Formula	Space group	Case	lab value	Theory	Remark	Volume [Å³/atom]
KInCl3	R-3	-	-	PBEsol	-	30.4
Co₆PtGe₄	P3m1	+1.5% biaxial strain in the (0001) plane	-	PBEsol	-	12.9
ordered Sn₀.₇₅Ge₀.₂₅O₂	Immm	-1.6% biaxial strain in the (001) plane	-	PBEsol	-	11.2
Mn₃Pt₇	C2/m	spins ferromagnetic	-	r²SCAN	-	15.0
Co₂OS	Pmmn	-	-	CHGNet 0.3.0 (machine-learned potential)	doubtful: it relaxed to a cell whose proportions differ from the given one's by over 8%	12.0
Cu₄ZrS₄	I4̄2m	-	-	PBEsol	-	17.8
Y₃Zn₂Ga	P3̄m1	+0.8% biaxial strain in the (0001) plane	-	HSE06	-	23.3
Ag₂Cu₄Ir	Imm2	-	-	PBEsol	-	13.4
Zr₂Sn₂S₇Se	P3m1	-	-	HSE06+D3	-	23.7
SnMoS₂Te₂	P6̄m2	-	-	rev-vdW-DF2	-	23.6
C₄H₈N₂O₄	C2/m	at 4 GPa	C4H8N2O4 (C2/m) at ambient pressure: volume 9.35 Å³/atom (diffraction)	LDA	-	7.6
ZrV₂N	P4/nmm	-	-	r²SCAN	-	13.0